Crystal  Space group  Method  Remark  ΔE_f [eV per atom]  measured
LaAuGe  P63mc  PET-OMat-S (machine-learned potential)  -  -0.90  -
AgAlTe2  I-42d, no. 122  GGA-PBEsol  -  -0.30  -
cubic Laves phase ZrMo2  -  r²SCAN  -  -0.14  formation enthalpy = -17.4 kJ/mol (powder, high-temperature direct synthesis calorimetry)
GaAlNAs  P3m1  r²SCAN  -  -0.34  -
WAlN2  P3m1, no. 156  GGA-PBE  doubtful: it includes the strain energy of another functional's geometry  -0.67  -
TiTaSi2  P4/mmm, no. 123  MACE-MPA-0 (machine-learned potential)  -  -0.33  -
RbO3Cl  R3m, no. 160  MACE-MPA-0+D3(BJ) (machine-learned potential)  doubtful: it relaxed to a cell whose proportions differ from the given one's by over 8%  -1.03  formation enthalpy = -392.4 kJ/mol (298 K)
Mo3Ag  Pm-3m, no. 221  GGA-PBEsol  -  0.38  -
VW3N4  P-6m2, no. 187  r²SCAN  -  -0.49  -
Ti3Ni2  P-3m1, no. 164  SevenNet-l3i5 (machine-learned potential)  -  -0.18  -
ZrTaN2  P-6m2, no. 187  GGA-PBEsol  -  -1.57  -
ScGaN2  P3m1  PET-OMat-S+D3(BJ) (machine-learned potential)  -  -1.14  -
Ta3InC  Pm-3m, no. 221  rev-vdW-DF2  -  -0.04  -
BaRh2  Fd-3m, no. 227  GGA-PBE  -  -0.09  -
WRu2In  Fm-3m, no. 225  GGA-PBEsol  -  0.15  -
Rb4ClF3  Pm-3m, no. 221  r²SCAN  doubtful: it includes the strain energy of another functional's geometry  -2.62  -
HfRuTi2N4  P4mm, no. 99  r²SCAN  -  -1.32  -
GaIn2  Fm-3m, no. 225  PET-OMat-S (machine-learned potential)  -  0.03  -
TaVC  P3m1  AM05+SOC  doubtful: it includes the strain energy of another functional's geometry  -0.52  -
K4ZnAsP  R3m, no. 160  PET-OMAD-S (machine-learned potential)  -  -0.40  -
HfTi2C2N  P-3m1, no. 164  r²SCAN  -  -1.35  -
CdPbSe2  P-4m2, no. 115  MS2  -  -0.38  -
m-LaNbO4  -  rSCAN  doubtful: it includes the strain energy of another functional's geometry  -3.38  -
In2BP3  I-4m2, no. 119  GGA-PBEsol  -  0.06  -
HfV2B6  R-3m, no. 166  TPSS  doubtful: it includes the strain energy of another functional's geometry  -0.80  -
LiCu2P2  I4/mmm, no. 139  MACE-MPA-0 (machine-learned potential)  -  -0.33  -
ScAlNAs  P3m1, no. 156  GGA-PBEsol  -  -1.04  -
MgZnO2  R3m, no. 160  LDA  -  -2.44  -
PtAlCu2  I-4m2, no. 119  GGA-PBEsol  -  -0.49  -
TiAgIr2  P4/mmm, no. 123  PET-OMAD-S (machine-learned potential)  -  -0.31  -
PdSiGe  I-4m2  GGA-PBE  -  0.06  -
Ti2InN MAX phase  -  r²SCAN  -  -1.22  -